When BI3 (P63/m) at ambient pressure is measured, the volume is 38.48 Å³/atom (diffraction). According to r²SCAN+D3(BJ), boron triiodide in P6_3/m (pressure: 8 GPa) has a volume of 27.3 Å³ per atom.
At the MEAM (force field) level, Mn4Ni5 in I4/mmm ((001) plane strained biaxially by +3%) (remark: not the ground state) shows a volume of 11.9 Å³ per atom.
When unstrained VTe (P63/mmc) is measured, the volume is 20.61 Å³/atom (diffraction). At the SevenNet-0 (machine-learned potential) level, vanadium monotelluride in Cmcm (uniaxial strain ε = +1.2% along [100]) (remark: doubtful: it relaxed to a cell whose proportions differ from the given one's by over 8%) shows a volume of 22.1 Å³ per atom.
According to PBEsol, CoNi3 in I4/mmm has a volume of 10.4 Å³ per atom.